DFT results

With r2SCAN meta-GGA, we obtain for Cu2IrO5 (C2/c) a largest atomic moment of 0.67 μB, a magnetisation of 0.00 T, a size of the spin polarisation at Fermi level of 0.00 % and a lead of parallel spins over the best other order of -36 meV per magnetic atom.
Calculations on Ca2FeOsO6 (Cm) with r2SCAN+U yield a largest atomic moment of 3.86 μB, a magnetisation of 0.00 T and a lead of parallel spins over the best other order of -223.9 meV per magnetic atom.
With r2SCAN meta-GGA, we obtain for Ba2LaCu3O7 (Pmmm) a largest atomic moment of 0.43 μB, a magnetisation of 0.00 T, a size of the spin polarisation at Fermi level of 0.00 % and a lead of parallel spins over the best other order of -28 meV per magnetic atom.
With r2SCAN meta-GGA, we obtain for Co3SnGe2 (Pnma) a largest atomic moment of 1.10 μB, a magnetisation of 0.00 T, a size of the spin polarisation at Fermi level of 0.00 % and a lead of parallel spins over the best other order of -49 meV per magnetic atom.
With r2SCAN+rVV10, we obtain for Sr15LaBi12Br4 (C2221) (remark: the magnetic order is undecided) a largest atomic moment of 0.21 μB and a magnetisation of 0.01 T.
With r2SCAN+rVV10, we obtain for Y4N3Br (P3m1) (remark: the magnetic order is undecided) a largest atomic moment of 0.14 μB, a magnetisation of 0.06 T and a size of the spin polarisation at Fermi level of 12 %.
With r2SCAN meta-GGA, we obtain for FeCo2Ge2 (Pmma) (remark: the magnetic order is undecided) a largest atomic moment of 2.75 μB, a magnetisation of 0.67 T, a size of the spin polarisation at Fermi level of 46 % and a lead of parallel spins over the best other order of 3 meV per magnetic atom.
Calculations on TlNi2O4 (Fd-3m) with r2SCAN meta-GGA (remark: the magnetic order is undecided) yield a largest atomic moment of 1.60 μB, a magnetisation of 0.00 T, a size of the spin polarisation at Fermi level of 0.00 % and a lead of parallel spins over the best other order of -1 meV per magnetic atom.
Calculations on AlReO4 (I-4m2) with r2SCAN meta-GGA yield a largest atomic moment of 0.75 μB, a magnetisation of 0.00 T, a size of the spin polarisation at Fermi level of 0.00 % and a lead of parallel spins over the best other order of -6 meV per magnetic atom.
Calculations on La3Ni2TaO9 (P21/c) with r2SCAN+U yield a largest atomic moment of 1.67 μB, a magnetisation of 0.00 T and a lead of parallel spins over the best other order of -59 meV per magnetic atom.
Calculations on YTiSi (P4/nmm) with r2SCAN+rVV10 yield a largest atomic moment of 0.70 μB, a magnetisation of 0.09 T, a size of the spin polarisation at Fermi level of 30 % and a lead of parallel spins over the best other order of 6 meV per magnetic atom.
Calculations on LiNiAsO4 (Imma) with r2SCAN+U yield a largest atomic moment of 1.70 μB, a magnetisation of 0.00 T and a lead of parallel spins over the best other order of -11 meV per magnetic atom.
With r2SCAN+rVV10, we obtain for PbY3Mn4Te20 (Pmm2) a largest atomic moment of 4.16 μB, a magnetisation of 0.00 T, a size of the spin polarisation at Fermi level of 0.00 % and a lead of parallel spins over the best other order of -394 meV per magnetic atom.
With r2SCAN+U, we obtain for CaV2O4 (P21) a largest atomic moment of 1.46 μB, a magnetisation of 0.00 T and a lead of parallel spins over the best other order of -53 meV per magnetic atom. In the lab, CaV2O4 (antiferromagnetic low-temperature phase, P21/c) shows an ordered moment of 1.06 μB (for V, neutron powder diffraction).
With r2SCAN meta-GGA, we obtain for Ba4SrCo2N4 (P21/c) a largest atomic moment of 1.58 μB, a magnetisation of 0.18 T and a lead of parallel spins over the best other order of 4 meV per magnetic atom.
Calculations on MnFeAl2 (I4/mmm) with r2SCAN meta-GGA yield a largest atomic moment of 3.24 μB, a magnetisation of 0.00 T and a size of the spin polarisation at Fermi level of 0.00 %. Experimentally, MnFeAl2 (alloy, Pm-3m) has a saturation moment per atom of 0.44 μB (2 K, SQUID).
Calculations on Mg2Mn3O8 (R-3m) with HSE06 hybrid DFT (remark: the magnetic order is undecided) yield a largest atomic moment of 2.62 μB and a magnetisation of 0.80 T.
Calculations on Pb2MnO4 (P-421c) with r2SCAN+U yield a largest atomic moment of 2.61 μB, a magnetisation of 0.00 T and a lead of parallel spins over the best other order of -1 meV per magnetic atom.
With r2SCAN+U, we obtain for Pb2MoO4 (Pc) (remark: the magnetic order is undecided) a largest atomic moment of 1.13 μB and a magnetisation of 0.20 T.
With r2SCAN meta-GGA, we obtain for FeSn (P4/mmm) a largest atomic moment of 2.37 μB, a magnetisation of 0.00 T, a size of the spin polarisation at Fermi level of 0.00 % and a lead of parallel spins over the best other order of -89 meV per magnetic atom. In experiments on FeSn (P6/mmm), the ordered moment is 1.55 μB (for Fe, 4.2 K).
Calculations on LaMoO3 (Pnma) with r2SCAN+U yield a largest atomic moment of 1.67 μB, a magnetisation of 0.00 T and a lead of parallel spins over the best other order of -89.4 meV per magnetic atom.
Calculations on Ti3Ni2Ga (Fd-3m) with r2SCAN meta-GGA yield a largest atomic moment of 0.31 μB, a magnetisation of 0.21 T, a size of the spin polarisation at Fermi level of 66 % and a lead of parallel spins over the best other order of 8 meV per magnetic atom.
Calculations on WBO3 (P63/m) with r2SCAN+U yield a largest atomic moment of 1.51 μB and a magnetisation of 0.00 T.
With r2SCAN meta-GGA, we obtain for Mn3Co3Ge2Si (P-62m) a largest atomic moment of 3.50 μB, a magnetisation of 1.42 T, a size of the spin polarisation at Fermi level of 62 % and a lead of parallel spins over the best other order of 110 meV per magnetic atom.